NaFeS2 (I-42d, No. 122)
functional: HSE06
atomic volume: 23.4 Å^3/atom
expt.: NaFeS2 (I222): volume = 22.84 Å³/atom (diffraction)

CsNi3Sn5 (P6/mmm)
functional: r²SCAN
atomic volume: 26.1 Å^3/atom

LaAl (Cmcm)
functional: r²SCAN
atomic volume: 29.9 Å^3/atom

chromium oxide bromide (Pmmn, No. 59)
functional: r²SCAN+rVV10
atomic volume: 17.3 Å^3/atom
expt.: volume = 17.40 Å³/atom (diffraction)